First-principles data

Crystal; Space group; Case; Functional; Remark; Result; experiment
rhombohedral Ba2La4SO7; R3m; ε_biax = +4.5% in the (0001) plane; hybrid DFT (HSE06); -; "theoretical smallest direct gap 4.550 eV; energy relative to the unstrained cell 38.86 meV/atom; mean in-plane stress, positive in tension 6.079 GPa"; -
monoclinic Pb4Hg2Se3Te3; Cm; -; DFT (r2SCAN); doubtful: it includes the strain energy of another functional's geometry; energy of formation -0.37 eV/atom; -
cubic LiGaC; F-43m; -; DFT-PBEsol; -; mean electron mass 0.30 m_e; -
NiSn2; R-3m; on the lattice of AuSn2; r2SCAN-L; doubtful; mean Fermi velocity 7.346 10⁵ m/s; -
tetragonal RePt8; I4/mmm; -; vdW-DF2; -; density of states within about 0.2 eV of the Fermi level 1.559 states/eV per atom; -
hcp Li; P6_3/mmc; -; WC; -; volume 20.3 Å³/atom; volume 21.34 Å³/atom (78 K, diffraction)
In3GaSe2S2; R3m; at 6 GPa; r2SCAN+D3(BJ); -; "lattice constant a 3.753 Å; lattice constant c 46.01 Å; density 5.649 g/cm³; mean distance to the nearest neighbour 2.488 Å; shortest distance from Ga to its first shell of neighbours 2.436 Å; longest distance from Ga to its first shell of neighbours 2.550 Å"; -
CuNbO3; C2/m; +3% biaxial strain in the (100) plane, other dimensions held; DFT-PBEsol; -; lowest optical phonon at the zone centre (negative if imaginary) 46.64 cm⁻¹; -
monoclinic NaLi3Be2S4; Cm; -; hybrid DFT (HSE06); -; theoretical band gap 5.07 eV; -
cubic LaOH; F-43m; -; hybrid DFT (HSE06); -; volume 15.1 Å³/atom; -
tetragonal MoSi2C3; I-4m2; -; DFT-PBEsol; -; volume 11.2 Å³/atom; -
Li2RbPS4; I-42m; -; DFT (r2SCAN); -; theoretical band gap 2.86 eV; -
hexagonal ScAgAl; P-6m2; -; AM05; -; "density of states within about 0.2 eV of the Fermi level 0.784 states/eV per atom; mean Fermi velocity 4.105 10⁵ m/s"; -
tetragonal In2AlNP2; I-4m2; -; hybrid DFT (HSE06); -; theoretical band gap 0.76 eV; -
Mg4HfGe3O12; P-1; -; GW (G₀W₀@HSE06); -; theoretical band gap 6.16 eV; -
In3SbSeS; Cmcm; -; HISS+SOC; -; volume 25.0 Å³/atom; -
TaIrCoAl; R3m; -3% biaxial strain in the (110) plane, other dimensions held; DFT (r2SCAN); -; theoretical band gap 0.28 eV; -
ZrNbMoP3; R3; on the lattice of TaNbMoP3; DFT (r2SCAN); without LO-TO splitting; top optical phonon 420 cm-1; -
tetragonal Cu5Sn2; P4/mmm; -; hybrid DFT (HSE06); doubtful: it includes the strain energy of another functional's geometry; energy of formation 0.07 eV/atom; -
orthorhombic PbGe3Si; Imm2; -; PET-MAD-S 1.6 (machine-learned potential); without LO-TO splitting; top optical phonon 431 cm-1; -
monoclinic PtCo4Pd; P2/m; with the lattice vectors of MnCo4Pd; DFT-PBEsol; -; lowest optical phonon at the zone centre (negative if imaginary) 96.02 cm⁻¹; -
tetragonal NiZnAl; P4_2/mmc; with the lattice vectors of NiZnGa; DFT (r2SCAN); -; "mean distance to the nearest neighbour 2.438 Å; mean distance from the Al site to its 10 nearest neighbours 2.662 Å"; -
rhombohedral CaB2SiO6; R-3; ε_biax = +2% in the (11-20) plane; DFT (r2SCAN); without LO-TO splitting; top optical phonon 1254 cm-1; -
rhombohedral Cd4SSe2Te; R3m; -; r2SCAN+SOC; -; volume 29.4 Å³/atom; -
InGa2BAs4; Pmm2; -; hybrid DFT (HSE06); -; theoretical band gap 0.81 eV; -
tetragonal Mn2Ru4Al3In3; I4/mmm; with the lattice vectors of Mn2Fe4Al3In3; DFT (r2SCAN); doubtful: two programs disagree under PBEsol; "density of states within about 0.4 eV of the Fermi level 0.807 states/eV per atom; largest spin moment on one atom 3.679 μB"; -
rhombohedral CuSnCl6; R-3; -; DFT-PBEsol; without LO-TO splitting; top optical phonon 284 cm-1; -
tetragonal MnCo2InGa2; I4/mmm; -; DFT-PBEsol; -; "density of states within about 0.4 eV of the Fermi level 0.592 states/eV per atom; spin polarisation near the Fermi level -10.97 %; shear modulus (Hill average) 68.63 GPa; Young's modulus (Hill average) 177.9 GPa; highest zone-centre vibration of the computed cell 279.3 cm⁻¹; largest spin moment on one atom 2.791 μB"; -
In2C3N6; C2/m; -3% uniaxial strain along [100]; r2SCAN+D4; -; volume 11.4 Å³/atom; -
tetragonal LaRu2Si2N; I4/mmm; -1.5% [110] uniaxial strain; PET-OMat-S (machine-learned potential); -; "energy relative to the unstrained cell 1.924 meV/atom; uniaxial stress, positive in tension -2.481 GPa"; -
tetragonal LaScPtSi2; I-4m2; -; DFT (r2SCAN); -; "density 7.316 g/cm³; mean distance to the nearest neighbour 2.658 Å; lattice constant a 4.266 Å; lattice constant c 10.85 Å; mean distance from the Pt site to its 4 nearest neighbours 2.613 Å"; -
γ′-TaCo3; -; ε_biax = +1.5% in the (001) plane; DFT (r2SCAN); without LO-TO splitting; top optical phonon 271 cm-1; -